Computed values

Ru₂MoHf₃ (space group P4/mmm, no. 123)
functional: DFT-PBEsol
remark: without LO-TO splitting
ω_max(Γ): 221 1/cm

Al₂Se₃ (space group R3̄c, no. 167), fixed Cr₂Se₃ cell
functional: DFT-r2SCAN
remark: without LO-TO splitting
ω_max(Γ): 372 1/cm

delafossite ScCuO2 (space group R-3m), +1% biaxial strain in the (11-20) plane
functional: MACE-MPA-0 (machine-learned potential)
remark: without LO-TO splitting
ω_max(Γ): 629 1/cm

Cd₅SSe₃Te (space group R3m, no. 160), +2.4% strain applied along the [112̄0] axis
functional: PET-MAD-S 1.6 (machine-learned potential)
remark: without LO-TO splitting
ω_max(Γ): 270 1/cm

Sn3SiGe4 (space group Cm)
functional: DFT-r2SCAN
remark: without LO-TO splitting
ω_max(Γ): 344 1/cm

CTe₂ (space group Ibam, no. 72)
functional: r2SCAN+D3(BJ)
remark: without LO-TO splitting
ω_max(Γ): 1077 1/cm

AlIn₂Ir₃ (space group P4/mmm, no. 123), biaxial ε∥ = +1.2%, (001) plane
functional: PET-OMat-S (machine-learned potential)
remark: without LO-TO splitting
ω_max(Γ): 343 1/cm

wolframite-type WNiO₄, biaxial ε∥ = -1%, (001) plane
functional: SevenNet-0 (machine-learned potential)
remark: not the ground state; without LO-TO splitting
ω_max(Γ): 830 1/cm
lab value: unstrained WNiO4 (wolframite, monoclinic, P2/c): highest zone-centre phonon = 891 cm⁻¹ (powder, Raman)